With rMS-RPBEl, we obtain for Mg$_2$SeI$_2$ (R$\bar{3}$m, rhombohedral) a hole mass (harmonic mean over directions) of 0.650 m_e.
Calculations on Cu$_{10}$Sn$_5$Te$_{13}$I$_2$ (Cm, monoclinic) (middle pair) with HSE06 (remark: doubtful: the average over energy may be far from the value at the Fermi level itself, and can even change the other way) yield a density of states within about 0.4 eV of the Fermi level of 0.045 states/eV per atom.
With HSEsol, we obtain for a (110)-oriented BaAs$_2$Te$_2$Se$_6$ surface (P$\bar{1}$, triclinic) (8.6 Å film) an electron affinity of 3.63 eV.
Calculations on Sn substituting for Sb in Mg2Pt5Sb (Pbam) (1 in 4) with r²SCAN yield a density of states within about 0.4 eV of the Fermi level of 0.312 states/eV per atom.
Calculations on the $\mathrm{Zn_{Ge}}$ defect (next to 2 Ge and 8 Hf) in Hf$_4$MoGe$_3$ (C2/c, monoclinic) (1 in 12) with vdW-DF3-opt1 yield a density of states within about 0.4 eV of the Fermi level of 0.611 states/eV per atom.
Calculations on CsRbPdH$_4$ (I$\bar{4}$m2, tetragonal) with AM05 yield a mean electron effective mass of 0.85 m_e.
Calculations on the (100) surface of PdAu (Pmma) (9.3 Å film) with HSE06 (remark: doubtful: the k-mesh, or the interpolation on it, may be too coarse) yield a work function of 5.31 eV.
In the lab, undoped Ga2S3 (monoclinic, Cc) shows a band gap of 3.05 eV (single crystal, 300 K, thermoreflectance). Calculations on the $\mathrm{Na_{Ga}}$ defect (site 2 of 2) in monoclinic Ga$_2$S$_3$ (Cc, monoclinic) (1 in 12) with HSE06 yield a theoretical widest gap near the Fermi level of 2.626 eV and a theoretical gap between filled and empty levels of 2.626 eV.
With HSE06, we obtain for a neutral O vacancy (2-fold site) in La2Zr2O5Te2 (I4/mmm) (33-atom cell, from the pure elements) (remark: doubtful: it includes the strain energy of another functional's geometry) a formation energy of 6.69 eV.
Calculations on a (11$\bar{2}$0)-oriented Ni$_3$AuInBi surface (P3m1, trigonal) (8.8 Å film) with r²SCAN+rVV10 yield a surface energy of 1.02 J/m2.
Calculations on a (110)-oriented MnCu$_2$Ga surface (Fm$\bar{3}$m, cubic) (4.1 Å film) with BEEF-vdW (remark: doubtful: it includes the strain energy of another functional's geometry) yield a surface energy of 1.20 J/m2.
Calculations on a (110)-oriented Sc$_4$PdIn$_3$ surface (P4/mmm, tetragonal) (7.0 Å film) with r²SCAN+D3(BJ) (remark: doubtful: it includes the strain energy of another functional's geometry) yield a surface energy of 1.36 J/m2.
Calculations on the $\mathrm{V_{Zr}}$ (q = 0) defect (site 2 of 2) in ZrO$_2$ (C2/m, monoclinic) (36-atom cell, O-rich) with HSE06 (remark: doubtful: two programs disagree under PBEsol) yield a formation energy of 7.04 eV.
Calculations on a (100)-oriented Mo$_2$RhNi surface (I4/mmm, tetragonal) (3.7 Å film) with rMS-RPBEl yield a density of states within about 0.2 eV of the Fermi level of 1.113 states/eV per atom.
Calculations on a sheet of CuSO4 with GGA-PBEsol yield an electron affinity of 6.71 eV.
With mBEEF, we obtain for a (100)-oriented Pt$_5$Ni$_4$ surface (C2/m, monoclinic) (8.0 Å film) a work function of 4.74 eV.
Calculations on a (100)-oriented KNaGdTaO$_5$ surface (P4/nmm, tetragonal) (5.6 Å film) with r²SCAN yield a surface energy of 0.83 J/m2.
With r²SCAN-L, we obtain for the $\mathrm{Ga_{Sn}}$ defect in Zn$_2$Sn$_2$PSb$_3$ (C2, monoclinic) (1 in 8) a theoretical widest gap near the Fermi level of 0.218 eV and a theoretical gap between filled and empty levels of 0.000 eV.
Experiment gives undoped ZrSiO4 (body-centred tetragonal, I41/amd) a band gap of 6.5 eV (approximate experimental value). With r²SCAN, we obtain for As substituting for O in reidite (ZrSiO4) (I41/a) (1 in 16) (remark: doubtful) a theoretical widest gap near the Fermi level of 1.025 eV.
Calculations on Os substituting for U in Ba2UZnO6 (Fm-3m) (1 in 4) with r²SCAN yield a net spin moment of the cell of 2 μB and a largest spin moment on one atom of 0.892 μB.
Calculations on a freestanding sheet of TaMo$_3$S$_4$Se$_4$ (Pm, monoclinic) (1 layer) with BEEF-vdW (remark: doubtful: it includes the strain energy of another functional's geometry) yield a formation energy of -0.75 eV/atom.
With r²SCAN+D3(BJ), we obtain for the $\mathrm{V_{O}}$ (q = 0) defect in ZrSn$_2$O$_6$ (P$\bar{3}$1m, trigonal) (27-atom cell, from the pure elements) a formation energy of 4.49 eV.
With LDA, we obtain for the $\mathrm{Ni_{Pt}}$ defect in TaPtCuZn (F$\bar{4}$3m, cubic) (1 in 8) (remark: doubtful: it includes the strain energy of another functional's geometry) a substitution energy of 0.77 eV.
Calculations on Ba$_3$Mg$_2$Al$_7$ (R$\bar{3}$m, rhombohedral) with AM05 yield a density of states within about 0.4 eV of the Fermi level of 0.469 states/eV per atom.
With HSE06, we obtain for the (100) surface of InSb2Se (P-1) (8.0 Å film) (remark: doubtful: it includes the strain energy of another functional's geometry) a surface energy of 0.40 J/m2.
Calculations on Sr$_4$CaZn (P4/mmm, tetragonal) with HSE06 yield a theoretical band gap of 0.00 eV.
Calculations on Mn3Fe3PtNi (P4mm) with r²SCAN (remark: doubtful: the cell may not be fully relaxed) yield a largest spin moment on one atom of 3.768 μB.
In experiments on bulk SnS (alpha-SnS, orthorhombic Pnma), the smallest direct gap is 1.39 eV (single crystal, 27 K, spectroscopic ellipsometry). With HISS, we obtain for a freestanding sheet of SnS (Cmc2$_1$, orthorhombic) (2 layers) a theoretical smallest direct gap of 2.328 eV.
Calculations on a (100) film of TiCo2Al2 (about 11 Å thick, with Ge for the outermost Al) with GGA-PBEsol yield a density of states within about 0.2 eV of the Fermi level of 0.806 states/eV per atom, a spin polarisation near the Fermi level of -1.18 % and a largest spin moment on one atom of 0.753 μB.
With HSE06, we obtain for a (010)-oriented BaYCuSe$_3$ surface (P2$_1$/m, monoclinic) (4.1 Å film) an ionization energy of 5.54 eV.
Calculations on Ta$_3$WC$_3$ (R3m, rhombohedral) with v2-sregTM yield a density of states within about 0.2 eV of the Fermi level of 0.462 states/eV per atom.
With MACE-MPA-0 (machine-learned potential), we obtain for CoPdNi2 (P3m1) a lowest optical phonon at the zone centre (negative if imaginary) of 88.32 cm⁻¹.